{"formula": "orthorhombic InScY2N4", "sg": "Pmm2", "case": "point defect V_Y (q = 0) (site 2 of 2), 32-atom supercell, referenced to the pure elements", "xc": "MACE-MPA-0+D3(BJ) (machine-learned potential)", "formation energy [eV]": 7.26}
{"formula": "orthorhombic W4Nb3Ta", "sg": "Pmmm", "case": "point defect Mo_W (next to 8 Nb), 12.5% Mo substitution", "xc": "r2SCAN+SOC", "electronic DOS in a window of about ±0.4 eV centered on the Fermi energy [states/eV per atom]": 0.685}
{"formula": "tetragonal IrTa", "sg": "I41/amd", "xc": "r²SCAN", "electronic DOS in a window of about ±0.2 eV centered on the Fermi energy [states/eV per atom]": 0.507, "mean magnitude of the group velocity on the Fermi surface [10⁵ m/s]": 5.012}
{"formula": "cubic SiN2", "sg": "Pa-3", "case": "point defect Cd_Si, substitution level 1/16", "xc": "sX-LDA", "theoretical maximum bandgap in the neighbourhood of the Fermi energy [eV]": 4.512, "theoretical gap between the highest occupied and lowest unoccupied levels [eV]": 1.184, "total magnetic moment per cell [μ_B]": 2, "highest spin magnetic moment among all atomic sites [μ_B]": 0.253}
{"formula": "orthorhombic AlGa3Sc2N6", "sg": "Cmmm", "xc": "r²SCAN", "theoretical minimum direct band gap [eV]": 1.320}
{"formula": "orthorhombic Cu2O", "sg": "Cmcm", "case": "(1 0 0) surface plane, 7.4 Å thick film", "xc": "HSE", "theoretical VBM–CBM gap [eV]": 2.36, "experiment": "bulk Cu2O (cuprite, Pn-3m): band gap 2.17 eV"}
{"formula": "orthorhombic Co7Ge", "sg": "Pmm2", "xc": "r2SCAN+rVV10", "electronic DOS in a window of about ±0.4 eV centered on the Fermi energy [states/eV per atom]": 0.800, "electron spin polarization in an energy window around EF [%]": -63.21, "highest spin magnetic moment among all atomic sites [μ_B]": 1.905}
{"formula": "SrCuZnGe2", "sg": "P4/nmm", "case": "(100) surface, 4.3 Å film", "xc": "HSE", "theoretical VBM–CBM gap [eV]": 0.00}
{"formula": "orthorhombic Ni2Fe", "sg": "Cmcm", "case": "(0 0 1) surface plane, 3.5 Å thick film", "xc": "EAM (force field)", "surface energy σ [J/m2]": 1.87}
{"formula": "Na2PbI4", "sg": "Cmmm", "case": "Sn substituting for Pb, 12.5% Sn", "xc": "HSE", "theoretical maximum bandgap in the neighbourhood of the Fermi energy [eV]": 3.225, "theoretical gap between the highest occupied and lowest unoccupied levels [eV]": 3.225}
{"formula": "hexagonal FeB2", "sg": "P63/mmc", "case": "(10-10) surface plane, 9.6 Å thick film", "xc": "AM05", "work function φ [eV]": 4.48}
{"formula": "tetragonal NiRhMo2", "sg": "I4/mmm", "case": "(1 0 0) surface plane, 3.7 Å thick film", "xc": "r²SCAN", "work function φ [eV]": 4.39}
{"formula": "rhombohedral HgSbAs", "sg": "R3m", "case": "(11-20) surface plane, 7.8 Å thick film", "xc": "GGA-PBEsol", "CBM depth below vacuum [eV]": 4.10}
{"formula": "monoclinic Sn4AuSb2", "sg": "C2/m", "xc": "MVS", "electronic DOS in a window of about ±0.2 eV centered on the Fermi energy [states/eV per atom]": 0.316}
{"formula": "SrMo6Se8", "sg": "R-3", "case": "W substituting for Mo, 1 in 12", "xc": "mBEEF", "remark": "doubtful: it includes the strain energy of another functional's geometry", "ΔE_sub [eV]": 0.53}
{"formula": "monoclinic Fe2CdCaGe4O12", "sg": "C2", "xc": "GGA-PBEsol", "net magnetization [μB per atom]": 0.41}
{"formula": "triclinic Cd4AtCl7", "sg": "P1", "xc": "r²SCAN", "ε∞ (isotropic average)": 2.982, "orientationally averaged refractive index in the long-wavelength limit": 1.727}
{"formula": "monoclinic CaSeO3", "sg": "P21/c", "case": "point defect Sb_Se, substitution level 1/8", "xc": "HSE", "a [Å]": 6.473, "unit-cell parameter b [Å]": 6.809, "cell parameter along the c axis [Å]": 8.225, "⟨d⟩ from the doped site to its 3 NNs [Å]": 1.890, "per-atom volume change ΔV/V0 [%]": 1.325}
{"formula": "hexagonal Co2La", "sg": "P6/mmm", "case": "point defect Lu_La, substitution level 1/8", "xc": "HISS", "electronic DOS in a window of about ±0.4 eV centered on the Fermi energy [states/eV per atom]": 0.455, "electron spin polarization in an energy window around EF [%]": -30.17, "total magnetic moment per cell [μ_B]": 19.87, "highest spin magnetic moment among all atomic sites [μ_B]": 1.846}
{"formula": "monoclinic Mo2N3", "sg": "Cm", "xc": "MACE-MPA-0 (machine-learned potential)", "bulk modulus B [GPa]": 184}
{"formula": "cubic Al4TeS3", "sg": "Pm-3m", "xc": "GGA-PBEsol", "remark": "doubtful: the cell and its end members may not have kept one structure", "ΔE_mix vs. Fm-3m AlTe and Fm-3m AlS [meV atom⁻¹]": 94.79}
{"formula": "tetragonal Al5Ni4Nb", "sg": "P4/mmm", "xc": "MACE-MPA-0 (machine-learned potential)", "Hill-averaged shear modulus GH [GPa]": 77.30, "modulus of elasticity (Hill average) [GPa]": 201.8, "stiffness matrix element C11 [GPa]": 226.2, "stiffness matrix element C12 [GPa]": 135.0, "stiffness matrix element C13 [GPa]": 147.5, "stiffness matrix element C33 [GPa]": 241.8}
{"formula": "Rh3Ru", "case": "(100)-oriented film, film thickness ~8 Å", "xc": "GGA-PBEsol", "a [Å]": 3.772, "unit-cell parameter b [Å]": 15.13, "nearest-neighbor distance averaged over all atoms [Å]": 2.580, "thickness t measured between outermost atomic centres [Å]": 5.606}
{"formula": "trigonal AlCo2Si2", "sg": "P-3m1", "case": "point defect Zr_Al, substitution level 1/9", "xc": "r²SCAN", "electronic DOS in a window of about ±0.4 eV centered on the Fermi energy [states/eV per atom]": 0.306}
{"formula": "Sr2Cu2HfSe5", "sg": "C2/m", "case": "Co substituting for Cu, 25% Co", "xc": "HSE", "a [Å]": 13.59, "unit-cell parameter b [Å]": 4.032, "cell parameter along the c axis [Å]": 9.684, "⟨d⟩ from the doped site to its 4 NNs [Å]": 2.448, "per-atom volume change ΔV/V0 [%]": -0.097}
{"formula": "Na3AlAs2", "sg": "Ibam", "case": "neutral As vacancy, 48-atom cell, from the pure elements", "xc": "r²SCAN", "formation energy [eV]": 3.18}
{"formula": "Cr3C2", "sg": "Cmcm", "xc": "AM05", "electronic DOS in a window of about ±0.4 eV centered on the Fermi energy [states/eV per atom]": 0.783}
{"formula": "orthorhombic AlGa7P6As2", "sg": "Cmm2", "xc": "r²SCAN", "a [Å]": 7.789, "unit-cell parameter b [Å]": 7.790, "cell parameter along the c axis [Å]": 11.02}
{"formula": "rhombohedral Zr2Hf3C4N", "sg": "R-3m", "case": "point defect P_N, substitution level 1/4", "xc": "r²SCAN", "electronic DOS in a window of about ±0.4 eV centered on the Fermi energy [states/eV per atom]": 0.161}
{"formula": "CaAg2Se2", "sg": "P-3m1", "case": "(11-20) surface, 8.6 Å film", "xc": "r2SCAN+D4", "remark": "doubtful: it includes the strain energy of another functional's geometry", "surface energy σ [J/m2]": 0.69}
{"formula": "trigonal NbRb2F6", "sg": "P-3m1", "case": "point defect O_F, substitution level 1/18", "xc": "r²SCAN", "remark": "doubtful: the cells may differ in a second way, such as a distortion that only some of them made, so their differences needn't come from the stated change", "a [Å]": 6.246, "cell parameter along the c axis [Å]": 4.520, "per-atom volume change ΔV/V0 [%]": 1.500}
{"formula": "tetragonal CuHfGe2", "sg": "P4/nmm", "case": "(1 0 0) surface plane, 5.6 Å thick film", "xc": "HSE", "remark": "doubtful: it includes the strain energy of another functional's geometry", "surface energy σ [J/m2]": 1.89}